Computed values

At the DFT-LDA level, SnSb2Te4 (space group R-3m) shows a theoretical largest energy gap near the Fermi level of 0.238 eV and a theoretical highest occupied to lowest unoccupied eigenvalue gap of 0.238 eV.
According to GW (G0W0 from r2SCAN), AgTlI2 (space group I4/mcm) has a theoretical largest energy gap near the Fermi level of 2.730 eV and a theoretical highest occupied to lowest unoccupied eigenvalue gap of 2.730 eV.
At the B1WC level, chalcopyrite zinc silicon arsenide shows a theoretical largest energy gap near the Fermi level of 1.832 eV and a theoretical highest occupied to lowest unoccupied eigenvalue gap of 1.832 eV. In the lab, it shows a band gap of 1.7 eV (chalcopyrite, 300 K, direct).
According to LAK, Al4Ga3As7 (space group Imm2) has a theoretical largest energy gap near the Fermi level of 2.094 eV and a theoretical highest occupied to lowest unoccupied eigenvalue gap of 2.094 eV.
At the r2SCAN meta-GGA level, the P_N defect (site 5 of 8) in Al4Sc3YN8 (space group Cm) (P doping level: 12.5%) shows a theoretical largest energy gap near the Fermi level of 1.724 eV and a theoretical highest occupied to lowest unoccupied eigenvalue gap of 1.724 eV.
At the r2SCAN+rVV10 level, the neutral V_N defect (site 2 of 7) in InSc5YN7 (space group R3m) (42-atom host supercell) shows a theoretical largest energy gap near the Fermi level of 0.450 eV and a theoretical highest occupied to lowest unoccupied eigenvalue gap of 0.000 eV.
At the r2SCAN meta-GGA level, the Sc_Ca defect (8-fold site) in Ca3C3Cl2 (space group Cmcm) (1-in-12 replacement) shows a theoretical largest energy gap near the Fermi level of 0.564 eV and a theoretical highest occupied to lowest unoccupied eigenvalue gap of 0.481 eV.
At the DFT (PBEsol) level, the neutral V_Br defect (site 1 of 2) in AgNa2SbBr6 (space group R3) (40-atom host supercell) (remark: doubtful) shows a theoretical largest energy gap near the Fermi level of 0.951 eV.
At the r2SCAN+rVV10 level, AlAgSiSe4 (space group I-4) shows a theoretical largest energy gap near the Fermi level of 2.369 eV and a theoretical highest occupied to lowest unoccupied eigenvalue gap of 2.369 eV.
At the N12-SX level, the N_O defect (site 7 of 7) in CsHS2O7 (space group P-1) (1-in-28 replacement) shows a theoretical largest energy gap near the Fermi level of 4.666 eV, a theoretical highest occupied to lowest unoccupied eigenvalue gap of 2.984 eV, a M_tot per cell of 1 μ_B and a largest on-site spin moment of 0.559 μ_B.
At the r2SCAN-L level, ordered Rb0.8K0.2I (space group Immm) shows a theoretical largest energy gap near the Fermi level of 4.230 eV and a theoretical highest occupied to lowest unoccupied eigenvalue gap of 4.230 eV.
According to HISS, the Zn_Al defect in beta-silver aluminate (1-in-8 replacement) has a theoretical largest energy gap near the Fermi level of 1.492 eV, a theoretical highest occupied to lowest unoccupied eigenvalue gap of 1.335 eV, a M_tot per cell of 1 μ_B and a largest on-site spin moment of 0.508 μ_B. When undoped AgAlO2 (Pna21) is measured, the band gap is 2.95 eV (powder).
At the HSEsol level, the Sn_Pb defect in a sheet of Pb2CaO2Cl2 (1-in-10 replacement) shows a theoretical largest energy gap near the Fermi level of 3.526 eV and a theoretical highest occupied to lowest unoccupied eigenvalue gap of 3.526 eV.
At the HISS level, the Sn_V defect in VCa3N3 (space group Cmcm) (1-in-4 replacement) (remark: doubtful) shows a theoretical largest energy gap near the Fermi level of 1.235 eV.
According to DFT-LDA, the Bi_Ge defect in rhombohedral zinc germanate (1-in-6 replacement) has a theoretical largest energy gap near the Fermi level of 0.925 eV and a theoretical highest occupied to lowest unoccupied eigenvalue gap of 0.000 eV. When undoped Zn2GeO4 (R-3) is measured, the band gap is 4.68 eV.
At the HSE06 hybrid DFT level, the La_Ba defect in MgBaTe2O7 (space group Ama2) (1-in-4 replacement) (remark: doubtful: a missing or small moment may come from starting with too little spin, or none) shows a theoretical largest energy gap near the Fermi level of 2.705 eV and a theoretical highest occupied to lowest unoccupied eigenvalue gap of 0.000 eV.
At the HISS level, the neutral V_Ga defect in a sheet of GaBNP (32-atom host supercell) (remark: doubtful) shows a theoretical largest energy gap near the Fermi level of 0.874 eV and a M_tot per cell of 1 μ_B.
According to r2SCAN meta-GGA, the As_Te defect in ordered Cd0.8Hg0.2Se0.2Te0.8 (space group I-4) (1-in-12 replacement) has a theoretical largest energy gap near the Fermi level of 0.751 eV and a theoretical highest occupied to lowest unoccupied eigenvalue gap of 0.000 eV.
According to HSE06 hybrid DFT, RbH4VO2F4 (space group C2/c) (remark: doubtful) has a theoretical largest energy gap near the Fermi level of 3.733 eV.
At the DFT (PBEsol) level, a neutral As-on-P antisite (site 4 of 5) in In4Al2P5As (space group Cm) (48-atom cell) shows a theoretical largest energy gap near the Fermi level of 1.080 eV and a theoretical highest occupied to lowest unoccupied eigenvalue gap of 1.080 eV.
At the WC level, Hg substituting for Cd in Ag2CdO4 (space group C2/c) (1 in 4) shows a theoretical largest energy gap near the Fermi level of 0.805 eV and a theoretical highest occupied to lowest unoccupied eigenvalue gap of 0.805 eV.
At the M08-HX level, the Si_O defect in nickel oxide (NiO) (space group R-3m) (1-in-32 replacement) shows a theoretical largest energy gap near the Fermi level of 4.842 eV, a theoretical highest occupied to lowest unoccupied eigenvalue gap of 4.842 eV, a M_tot per cell of 0.000 μ_B and a largest on-site spin moment of 1.712 μ_B. Experimentally, undoped NiO (R-3m) has a band gap of 4.0 eV (powder, O K-edge x-ray emission and absorption).
At the vdW-DF-cx level, the Al_Cu defect in H2CuSe2O6 (space group P21/c) (1-in-4 replacement) (remark: not the ground state) shows a theoretical largest energy gap near the Fermi level of 1.452 eV and a theoretical highest occupied to lowest unoccupied eigenvalue gap of 0.000 eV.
At the DFT (PBEsol) level, FeSi-type RuSi (space group P213) shows a theoretical largest energy gap near the Fermi level of 0.225 eV and a theoretical highest occupied to lowest unoccupied eigenvalue gap of 0.225 eV. In the lab, RuSi (P213) shows a band gap of 0.31 eV (activated resistivity).
According to DD-r2SCANH, the P_B defect (7-fold site) in alpha-boron (1-in-48 replacement) has a theoretical largest energy gap near the Fermi level of 1.572 eV and a theoretical highest occupied to lowest unoccupied eigenvalue gap of 1.572 eV. Experimentally, undoped B (β, R-3m) has a band gap of 1.5 eV (300 K).
According to HISS, GeO2 (space group Ama2) has a theoretical largest energy gap near the Fermi level of 7.021 eV and a theoretical highest occupied to lowest unoccupied eigenvalue gap of 7.021 eV. In the lab, GeO2 (rutile, P42/mnm) shows a band gap of 4.68 eV (10 K, optical absorption).
At the DFT (PBEsol) level, the neutral V_Zn defect (site 2 of 4) in Zn6S5Te (space group R3) (24-atom host supercell) shows a theoretical largest energy gap near the Fermi level of 1.574 eV and a theoretical highest occupied to lowest unoccupied eigenvalue gap of 0.000 eV.
According to HSE06 hybrid DFT, the Rb_Sr defect (8-fold site) in beta-strontium orthosilicate (1-in-8 replacement) has a theoretical largest energy gap near the Fermi level of 5.564 eV, a theoretical highest occupied to lowest unoccupied eigenvalue gap of 0.000 eV, a M_tot per cell of 1 μ_B and a largest on-site spin moment of 0.261 μ_B.
At the HSE03 level, Zn substituting for Si in zinc-blende SiGe (space group F-43m) (1 in 27) shows a theoretical largest energy gap near the Fermi level of 0.491 eV and a largest on-site spin moment of 0.132 μ_B. As measured, Si0.5Ge0.5 (alloy, amorphous) has an optical gap of 1.45 eV (film, hydrogenated a-Si,Ge:H, about 50 at.% Ge, glow discharge, Tauc plot).
According to HSE06 hybrid DFT, the B_Si defect in wurtz-stannite FeCu2SiS4 (1-in-4 replacement) (remark: doubtful) has a theoretical largest energy gap near the Fermi level of 0.927 eV.
According to r2SCAN+rVV10, a neutral Cs vacancy in Cs2TeO2F4 (space group C2/m) (36-atom cell) has a theoretical largest energy gap near the Fermi level of 3.893 eV and a theoretical highest occupied to lowest unoccupied eigenvalue gap of 0.000 eV.
At the DFT (PBEsol) level, the Au_Mn defect in H2MnP2O7 (space group C2/c) (1-in-4 replacement) shows a theoretical largest energy gap near the Fermi level of 1.475 eV and a theoretical highest occupied to lowest unoccupied eigenvalue gap of 0.000 eV.